How well do first-principles methods describe cubic Cs2NaFeCl6?

Lattice constant a
- calculated, HSE06: 10.45 Å
- measured: 10.333 Å (X-ray powder diffraction)
- measured: 10.34 Å (295 K, powder X-ray diffraction)
- measured: 10.278 Å (30 K, neutron powder diffraction)